{"compound": "LiZnH3", "space_group": "R-3c", "method": "vdW-DF2", "ΔE_f [eV atom⁻¹]": -0.18}
{"compound": "Lu4C2SbAs", "space_group": "P-6m2", "method": "GGA-PBEsol", "K_0 [GPa]": 101}
{"compound": "Hf2V3Pt", "space_group": "R-3m", "system": "-0.75% [0001] uniaxial strain", "method": "r²SCAN", "cell parameter a [Å]": 5.094, "lattice constant c [Å]": 13.00, "D_calc [g/cc]": 12.03, "mean nearest-neighbour (NN) spacing [Å]": 2.706, "shortest Hf nearest-neighbour distance [Å]": 2.990, "maximum distance from Hf to its first-shell neighbors [Å]": 3.254}
{"compound": "MgZrZn", "space_group": "P4/nmm", "method": "HSEsol", "calculated energy band gap [eV]": 0.00}
{"compound": "InGa2PAs2", "space_group": "P3m1", "method": "HISS+SOC", "calculated E_g (direct) [eV]": 1.056}
{"compound": "HfTaC2", "space_group": "Pmmn", "method": "r²SCAN", "density of states within about 0.2 eV of the Fermi energy [states/eV per atom]": 0.252}
{"compound": "MgHf3As4", "space_group": "Pm-3m", "method": "vdW-DF3-opt1", "Poisson's ratio ν_H in the Hill approximation": 0.257, "isotropic aggregate V_P [km s⁻¹]": 4.778, "S-wave velocity of the polycrystalline material [km s⁻¹]": 2.734, "θ_D from elastic constants [K]": 335.1}
{"compound": "YSc3S4", "space_group": "Pm-3m", "method": "PET-OMAD-S (machine-learned potential)", "K_0 [GPa]": 104}
{"compound": "ditantalum nitride", "space_group": "P63/mmc", "method": "PET-MAD-S 1.6 (machine-learned potential)", "remark": "without LO-TO splitting", "top zone-centre optical mode [cm^-1]": 590}
{"compound": "Te2Se", "space_group": "R3m", "system": "+1.2% equibiaxial strain in (0001)", "method": "r2SCAN+D3(BJ)", "wavenumber of the lowest-lying optical phonon at the Brillouin zone centre (negative if imaginary) [cm^-1]": 74.97}
{"compound": "Lu4PAsBiSb", "space_group": "P2/m", "system": "cell parameters taken from Sc4PAsBiSb", "method": "SOGGA", "calculated energy band gap [eV]": 0.00}
{"compound": "Sb2O2S", "space_group": "P21/m", "method": "LDA", "electron effective mass m* [m_0]": 0.43}
{"compound": "AgHg2InSe4", "space_group": "I-42m", "method": "r²SCAN", "V/N [Å³ per atom]": 28.8}
{"compound": "InBiS3", "space_group": "Cmc21", "method": "MACE-MPA-0+D3(BJ) (machine-learned potential)", "ΔE_f [eV atom⁻¹]": -0.55}
{"compound": "Cr2Rh", "space_group": "Fd-3m", "method": "GGA-PBEsol", "cell parameter a [Å]": 6.596, "D_calc [g/cc]": 9.577, "mean nearest-neighbour (NN) spacing [Å]": 2.466}
{"compound": "MgCd2O3", "space_group": "P-3m1", "method": "r²SCAN", "Hill shear modulus [GPa]": 67.02, "polycrystalline Young's modulus (Hill) [GPa]": 175.4, "second-order elastic constant C11 [GPa]": 235.8, "second-order elastic constant C12 [GPa]": 103.9, "second-order elastic constant C13 [GPa]": 106.5}
{"compound": "MgAl3O", "space_group": "Pm-3m", "method": "TM", "ΔE_f [eV atom⁻¹]": -0.27}
{"compound": "lithium phosphate", "space_group": "I-42m", "method": "HSE06", "calculated E_g (direct) [eV]": 8.560, "observed": "Li3PO4 (Pnma): optical gap = 8.16 eV (single crystal, 293 K, optical absorption edge at K = 100 cm-1)"}
{"compound": "Ga7P4As3", "space_group": "R3m", "method": "GGA-PBEsol", "V/N [Å³ per atom]": 21.2}
{"compound": "SrCdBiF", "space_group": "P4/nmm", "method": "r²SCAN", "remark": "without LO-TO splitting", "top zone-centre optical mode [cm^-1]": 221}
{"compound": "eta-AuSn4", "space_group": "Ccce", "system": "+1.6% biaxial strain parallel to (010), zero out-of-plane strain", "method": "r²SCAN", "density of states within about 0.2 eV of the Fermi energy [states/eV per atom]": 0.428, "E_strain [meV per atom]": 5.582, "average in-plane stress (tensile positive) [GPa]": 1.967}
{"compound": "Cs2LiAlCl6", "space_group": "Fm-3m", "system": "+2.25% biaxial strain in the (111) plane", "method": "LDA", "calculated E_g (direct) [eV]": 3.618}
{"compound": "rhombohedral bismuth(III) selenide", "space_group": "R-3m", "system": "-3% [0001] uniaxial strain", "method": "r2SCAN+D3(BJ)", "cell parameter a [Å]": 4.168, "lattice constant c [Å]": 28.39, "D_calc [g/cc]": 7.636, "mean nearest-neighbour (NN) spacing [Å]": 2.895, "shortest Bi nearest-neighbour distance [Å]": 2.852, "maximum distance from Bi to its first-shell neighbors [Å]": 3.069, "observed": "unstrained Bi2Se3 (R-3m): a = 4.14 Å; unstrained Bi2Se3 (hexagonal, R-3m): density = 7.5 g/cm³ (298 K)"}
{"compound": "LiNaHgF6", "space_group": "P312", "method": "SevenNet-0 (machine-learned potential)", "remark": "doubtful: it relaxed to a cell whose proportions differ from the given one's by over 8%", "ΔE_f [eV atom⁻¹]": -1.69}